DFT results

When Ge4SnSiN8 [P1] is calculated with DFT (PBE), the a-axis lattice constant is 5.997 angstrom, the cell parameter along the b axis is 6.000 angstrom and the c-axis length is 6.002 angstrom.
Experiment gives HfNi (Cmcm) a = 3.22, b = 9.82, c = 4.12 Å (cell quoted from ICSD entry 638689, on the paper's own axes). When CrB-type HfNi is calculated with DFT (PBEsol), the a-axis lattice constant is 3.214 angstrom, the cell parameter along the b axis is 9.704 angstrom, the c-axis length is 4.010 angstrom, the volumetric mass density is 12.60 g/cm^3, the average nearest-neighbor distance is 2.604 angstrom and the closest atom–atom distance is 2.582 angstrom.
We ran r2SCAN meta-GGA on Pb2SeTe [P-1] and found that its a-axis lattice constant is 4.494 angstrom, its cell parameter along the b axis is 7.765 angstrom and its c-axis length is 7.795 angstrom.
We ran r2SCAN meta-GGA on F_O in rock salt BaO [Fm-3m] (sublattice concentration 1/16) and found that its a-axis lattice constant is 5.538 angstrom, its ⟨dNN⟩ (dopant site, 6-fold coordination) is 2.858 angstrom and its atomic volume change ΔΩ/Ω0 is -0.202 %.
We ran r2SCAN meta-GGA on Cl substituting for C (site 3 of 3) in Hf6C5 [C2/m] (20% Cl) and found that its a-axis lattice constant is 5.865 angstrom, its cell parameter along the b axis is 10.01 angstrom, its c-axis length is 5.774 angstrom, its ⟨dNN⟩ (dopant site, 6-fold coordination) is 2.543 angstrom and its atomic volume change ΔΩ/Ω0 is 6.050 %.
We ran DFT (PBEsol) on Ag3Cu3Sn2 [Pm] and found that its a-axis lattice constant is 4.843 angstrom, its cell parameter along the b axis is 4.448 angstrom, its c-axis length is 5.984 angstrom and its β angle of the conventional unit cell is 91.23 degrees.
We ran DFT (PBE) on LiCu3 [Fmmm] (-0.5% biaxial strain in the (110) plane) and found that its a-axis lattice constant is 5.127 angstrom, its cell parameter along the b axis is 5.135 angstrom and its c-axis length is 7.309 angstrom.
When I_Se (site 2 of 4) in TaMoSe4 [P-3m1] (sublattice concentration 1/24) is calculated with r2SCAN+D3(BJ), the a-axis lattice constant is 3.385 angstrom, the c-axis length is 26.04 angstrom, the ⟨dNN⟩ (dopant site, 3-fold coordination) is 2.812 angstrom and the atomic volume change ΔΩ/Ω0 is 1.048 %.
We ran DFT (PBE) on Si_Ge (8-fold site) in Co3Ge2 [P-6m2] (sublattice concentration 1/12) and found that its a-axis lattice constant is 3.925 angstrom, its c-axis length is 4.850 angstrom, its ⟨dNN⟩ (dopant site, 8-fold coordination) is 2.479 angstrom and its atomic volume change ΔΩ/Ω0 is -0.611 %.
When Mn substituting for Ni in Ni [Fm-3m] (1 in 27) is calculated with DFT (PBE), the a-axis lattice constant is 3.527 angstrom, the ⟨dNN⟩ (dopant site, 12-fold coordination) is 2.496 angstrom and the atomic volume change ΔΩ/Ω0 is 0.633 %.
We ran DFT (PBEsol) on a (10-10) film of In2BiTe3 (about 8 Å thick ({211} on the underlying cubic axes)) and found that its a-axis lattice constant is 4.414 angstrom, its cell parameter along the b axis is 10.93 angstrom, its average nearest-neighbor distance is 2.993 angstrom and its thickness excluding van der Waals radii is 6.199 angstrom.
When Cr substituting for Mn in H4MnO2Cl2 [C2/m] (1 in 4) is calculated with DFT (PBEsol) (remark: not the ground state), the a-axis lattice constant is 7.566 angstrom, the cell parameter along the b axis is 8.429 angstrom, the c-axis length is 3.707 angstrom, the ⟨dNN⟩ (dopant site, 2-fold coordination) is 2.004 angstrom and the atomic volume change ΔΩ/Ω0 is -0.401 %.
When WSTe [P3m1] is calculated with r2SCAN+D3(BJ), the a-axis lattice constant is 3.342 angstrom and the c-axis length is 26.56 angstrom.
We ran DFT (PBEsol) on ScIn2AlN4 [C2/m] and found that its a-axis lattice constant is 10.47 angstrom, its cell parameter along the b axis is 3.168 angstrom and its c-axis length is 5.491 angstrom.
We ran DFT (PBEsol) on Al substituting for Sb in Pd2InSb [P4/mmm] (12.5% Al) and found that its a-axis lattice constant is 4.649 angstrom, its c-axis length is 3.304 angstrom, its ⟨dNN⟩ (dopant site, 8-fold coordination) is 2.642 angstrom and its atomic volume change ΔΩ/Ω0 is -1.319 %.
When Si_Ga in In2GaAlN4 [I-4] (sublattice concentration 1/4) is calculated with r2SCAN meta-GGA, the a-axis lattice constant is 4.746 angstrom, the c-axis length is 9.196 angstrom, the ⟨dNN⟩ (dopant site, 4-fold coordination) is 1.781 angstrom and the atomic volume change ΔΩ/Ω0 is -0.785 %.
When BeGeCTe [I212121] (+3% biaxial strain in the (010) plane, indexed on the ordered cell) is calculated with DFT (PBEsol), the a-axis lattice constant is 4.794 angstrom, the cell parameter along the b axis is 5.055 angstrom and the c-axis length is 11.21 angstrom.
When Cd substituting for In in InCl [Cmcm] (12.5% Cd) is calculated with rVV10, the a-axis lattice constant is 4.356 angstrom, the cell parameter along the b axis is 12.19 angstrom, the c-axis length is 4.334 angstrom, the ⟨dNN⟩ (dopant site, 5-fold coordination) is 3.005 angstrom and the atomic volume change ΔΩ/Ω0 is -2.977 %.
When MgPbSeTe [R3m] is calculated with r2SCAN meta-GGA, the a-axis lattice constant is 4.243 angstrom and the c-axis length is 21.32 angstrom.
We ran DFT (PBEsol) on Hf4CN3 [Cmmm] and found that its a-axis lattice constant is 6.384 angstrom, its cell parameter along the b axis is 9.046 angstrom and its c-axis length is 3.200 angstrom.
When a (111) film of Au (about 12 Å thick) is calculated with DFT-LDA, the a-axis lattice constant is 2.866 angstrom, the average nearest-neighbor distance is 2.860 angstrom and the thickness excluding van der Waals radii is 9.358 angstrom.
When S_N in Mg2SnSiN4 [I-4] (doped with 25% sulfur) is calculated with DFT (PBEsol), the a-axis lattice constant is 4.949 angstrom, the c-axis length is 9.404 angstrom, the mean distance between the dopant and the closest atom is 2.297 angstrom and the atomic volume change ΔΩ/Ω0 is 17.75 %.
When Zn_Sc in ScInAl2O6 [R3] (sublattice concentration 1/4) is calculated with DFT (PBE), the a-axis lattice constant is 5.144 angstrom, the c-axis length is 13.44 angstrom, the ⟨dNN⟩ (dopant site, 6-fold coordination) is 2.149 angstrom and the atomic volume change ΔΩ/Ω0 is -0.362 %.
In the lab, RbAgHfTe3 (P21/m) shows a = 8.953, b = 4.196, c = 10.817 Å (diffraction structure determination, on the paper's own axes). We ran DFT (PBEsol) on RbAgHfTe3 [P21/m] and found that its a-axis lattice constant is 9.023 angstrom, its cell parameter along the b axis is 4.165 angstrom, its c-axis length is 10.78 angstrom, its volumetric mass density is 6.693 g/cm^3, its average nearest-neighbor distance is 2.932 angstrom and its β angle of the conventional unit cell is 112.4 degrees.
When C_N (site 6 of 8) in Ga3Al5N8 [P3m1] (doped with 4.17% carbon) is calculated with DFT (PBEsol), the a-axis lattice constant is 3.145 angstrom, the c-axis length is 20.34 angstrom, the ⟨dNN⟩ (dopant site, 4-fold coordination) is 1.960 angstrom and the atomic volume change ΔΩ/Ω0 is 0.781 %.
When Sn3Si5 [P3m1] is calculated with DFT (PBEsol), the a-axis lattice constant is 4.074 angstrom and the c-axis length is 13.78 angstrom.
When TiSnSe4 [C2/m] is calculated with PBE+D3(BJ), the a-axis lattice constant is 13.32 angstrom, the cell parameter along the b axis is 3.629 angstrom, the c-axis length is 6.609 angstrom, the volumetric mass density is 5.758 g/cm^3, the average nearest-neighbor distance is 2.597 angstrom and the β angle of the conventional unit cell is 119.4 degrees.
We ran DFT (PBEsol) on HgB2CSi [Pmn21] and found that its a-axis lattice constant is 2.906 angstrom, its cell parameter along the b axis is 11.75 angstrom, its c-axis length is 3.942 angstrom, its volumetric mass density is 6.469 g/cm^3, its average nearest-neighbor distance is 1.891 angstrom and its average distance from Hg to its 2 nearest neighbors is 2.181 angstrom.
When Ni2GaAl2 [P3m1] is calculated with DFT (PBEsol), the a-axis lattice constant is 3.996 angstrom, the c-axis length is 4.855 angstrom, the volumetric mass density is 5.964 g/cm^3, the average nearest-neighbor distance is 2.413 angstrom and the closest atom–atom distance is 2.402 angstrom.
We ran r2SCAN meta-GGA on In8P3As2Sb3 [Pm] and found that its a-axis lattice constant is 7.597 angstrom, its cell parameter along the b axis is 8.761 angstrom, its c-axis length is 7.605 angstrom, its volumetric mass density is 5.309 g/cm^3, its average nearest-neighbor distance is 2.625 angstrom and its β angle of the conventional unit cell is 109.4 degrees.
We ran DFT (PBEsol) on V substituting for W in WMoO6 [P4cc] (1 in 4) and found that its a-axis lattice constant is 5.252 angstrom, its c-axis length is 7.970 angstrom, its ⟨dNN⟩ (dopant site, 5-fold coordination) is 1.830 angstrom and its atomic volume change ΔΩ/Ω0 is 2.005 %.
We ran DFT (PBEsol) on Si_Ga in Al3Ga2N5 [R-3m] (doped with 16.7% silicon) and found that its a-axis lattice constant is 2.913 angstrom, its c-axis length is 35.69 angstrom, its ⟨dNN⟩ (dopant site, 6-fold coordination) is 1.967 angstrom and its atomic volume change ΔΩ/Ω0 is 0.104 %.